First-principles data

DFT-PBEsol run on hafnium indium carbide MAX phase (No. 194) finished: density of states within about 0.2 eV of the Fermi energy = 0.247 states/eV per atom
DFT-PBEsol run on Be3ZnO3Se (No. 6), +1.5% [100] uniaxial strain finished: elastic strain energy = 0.995 meV atom⁻¹, uniaxial tensile stress (negative in compression) = 2.073 GPa
DFT (LDA) run on BaGe (P63/mmc), started as NiAs type finished: calculated band gap Eg = 0.00 eV
DFT-PBEsol run on CaY2CrO6 (No. 148), ε_biax = -2% in the (0001) plane finished: cell volume per atom = 12.1 A^3/atom
DFT (LDA) run on FeCoNi2 (No. 8) finished: cell volume per atom = 10.2 A^3/atom
GW (G0W0 from PBE) run on TlGeI3 (No. 160) finished: calculated smallest valence-to-conduction band gap at the same k-point = 1.446 eV
PET-OMat-S (machine-learned potential) run on Sc3Al2N5 (No. 166), -0.75% [11-20] uniaxial strain finished: cell volume per atom = 10.3 A^3/atom
DFT-PBEsol run on Hf2Nb2CrC5 (No. 160) finished: formation energy per atom = -0.61 eV per atom
B3LYP run on SrCeO3 (P3m1), +0.8% biaxial strain in the (0001) plane finished: calculated band gap Eg = 3.65 eV
SevenNet-l3i5 (machine-learned potential) run on LiAgCl2 (No. 166), -1.6% [1-100] uniaxial strain finished: elastic strain energy = 0.481 meV atom⁻¹, uniaxial tensile stress (negative in compression) = -0.487 GPa
DFT-r2SCAN run on Nb3WO8 (No. 65), ε_biax = -1% in the (010) plane finished: cell volume per atom = 11.5 A^3/atom
SevenNet-l3i5+D3(BJ) (machine-learned potential) run on rhombohedral barium titanate, +3% shear deformation between [0001] and [11-20] finished: elastic strain energy = 1.273 meV atom⁻¹, shearing stress (τ) = 0.958 GPa
DFT-PBEsol run on beta-germanium telluride finished: cell volume per atom = 25.8 A^3/atom [experimental value: volume 27.16 Å³/atom (diffraction)]
r2SCAN+SOC run on TaSSe (No. 156), fixed HfSSe cell finished: calculated band gap Eg = 0.00 eV [experimental value: unstrained TaSSe (1T, P-3m1): band gap 0 eV (a metal, no gap)]
PBE+U run on HgCoVO4 (No. 63) finished: cell volume per atom = 13.0 A^3/atom
HSE06@PBE run on InGaSe2 (No. 160) finished: calculated band gap Eg = 0.95 eV
DFT-PBE run on cubic perovskite strontium zirconate finished: average electron effective mass = 0.51 m0
DFT-PBE run on HfWO5 (No. 38) finished: cell volume per atom = 14.1 A^3/atom
DFT-PBE run on Ga2AsSb (No. 26), +2% [100] uniaxial strain finished: cell volume per atom = 27.1 A^3/atom
DFT-HSE06 run on CuAu-I ordered InGaAs2 finished: calculated band gap Eg = 0.45 eV [experimental value: Ga0.5In0.5As (alloy): band gap 0.8 eV (polycrystal, 100 K, direct, n = 5e16 to 2.5e18 cm-3, photoconductivity)]
SevenNet-l3i5 (machine-learned potential) run on TiWO5 (Pmn21) finished: bulk modulus K = 144 GPa
DFT-PBE run on cubic lead hafnate (No. 221) finished: volumetric mass density = 10.06 g cm⁻³, a-axis lattice constant = 4.153 angstrom
DFT-PBE run on zinc metastannate (ZnSnO3) (No. 155), ε_biax = -2.4% in the (0001) plane (remark: doubtful) finished: elastic strain energy = 13.94 meV atom⁻¹
DFT-PBE run on Sn3GeO8 (No. 65), -1% [010] uniaxial strain finished: calculated band gap Eg = 0.78 eV